Crystal & Space group & Case & measured & Theory & Remark & Result \\
\hline
Al$_5$InTe$_3$Se$_3$ & - & two-dimensional structure & - & r²SCAN & doubtful & electron affinity 3.85 eV \\
ordered In$_{0.25}$Ga$_{0.75}$Te$_{0.5}$S$_{0.5}$ & P3m1 & substitutional Sb on the Te site (site 2 of 2), 1 in 8 & - & MACE-MPA-0 (machine-learned potential) & doubtful: it includes the strain energy of another functional's geometry & substitution energy 1.08 eV \\
MgZn4SSe4 & R3m & (11-20) surface, 6.1 Å film & - & BLYP & - & ionization potential 5.48 eV \\
quartz (SiO$_2$) & P3$_2$21 & neutral O-site vacancy, 27-atom cell, O-rich & - & MACE-MPA-0 (machine-learned potential) & - & formation energy 6.00 eV \\
A15 Ta$_3$Sn & - & neutral Ta-on-Sn antisite, 32-atom cell, Sn-rich & - & MACE-MPA-0 (machine-learned potential) & - & formation energy 0.28 eV \\
GeSb$_2$SeTe$_3$ & R3m & - & - & rev-vdW-DF2 & - & formation energy -0.16 eV per atom \\
NiCu$_4$Al$_5$ & Cm & - & - & MACE-MPA-0 (machine-learned potential) & - & bulk modulus 121 GPa \\
Ti$_2$V$_2$CN & C2/m & - & - & r²SCAN & - & density of states within about 0.4 eV of the Fermi level 0.581 states/eV per atom \\
Zr$_2$N & P4$_2$/mnm & substitutional S on the N site, 1 in 8 & - & r²SCAN & doubtful & substitution energy 1.17 eV \\
Na3Li3Bi2 & P-6m2 & (11-20) surface, 13.0 Å film & - & PBE & - & ionization potential 3.63 eV \\
fcc Ir & - & - & - & PBEsol & - & density of states within about 0.2 eV of the Fermi level 0.895 states/eV per atom; mean Fermi velocity 8.040 10⁵ m/s \\
Na2PtC2 & P-3m1 & (11-20) surface, 6.8 Å film & - & LDA & doubtful & work function 3.94 eV \\
Ti$_4$NbN$_5$ & I4/m & (100) face, 6.8 Å film & - & r²SCAN & - & density of states within about 0.2 eV of the Fermi level 0.458 states/eV per atom \\
WMoS2Se2 & Cm & sheet, 3 layers & - & PBE+D3(BJ) & doubtful & electron affinity 3.88 eV \\
ordered Hf$_{0.2}$Ti$_{0.8}$Se$_2$ & P$\bar{3}$m1 & neutral Se-site vacancy (site 2 of 5), 45-atom cell & - & PBE+D3(BJ) & - & mean outward shift of the defect site's first shell of neighbours 0.301 Å; largest shift of a host atom 0.330 Å \\
CdCl2 & P-4m2 & sheet, 2 layers & - & LDA & - & cleavage energy 0.27 J/m² \\
NiGe & - & (100)-oriented slab, about 8 Å thick, with Al for the outermost Ge & - & PBEsol & doubtful & density of states within about 0.2 eV of the Fermi level 0.552 states/eV per atom \\
CoAuSi$_4$ & R$\bar{3}$m & (11$\bar{2}$0) face, 3.9 Å film & - & LDA & - & density of states within about 0.2 eV of the Fermi level 0.508 states/eV per atom \\
wurtzite SnC & P63mc & - & - & HSE06 & - & calculated band gap 1.90 eV \\
Na$_2$SrGeS$_4$ & I$\bar{4}$2m & - & Na2SrGeS4 (R3c): volume 23.15 Å³/atom (296 K, diffraction) & LDA & - & volume 22.6 Å³ per atom \\
ordered Hf$_{0.5}$Zr$_{0.25}$Ti$_{0.25}$O$_2$ & I$\bar{4}$2m & - & - & PBE & - & calculated widest gap near the Fermi level 3.367 eV; calculated gap between filled and empty levels 3.367 eV \\
CsAsF$_6$ & R$\bar{3}$ & (11$\bar{2}$0) face, 7.4 Å film & - & LDA & - & surface energy 0.14 J/m² \\
Sc$_3$In$_2$GaN$_6$ & C2/m & - & - & PET-OMat-S (machine-learned potential) & - & formation energy -0.85 eV per atom \\
Ni2GeSi & P21 & (100) surface, 13.7 Å film & - & r²SCAN & - & work function 4.68 eV \\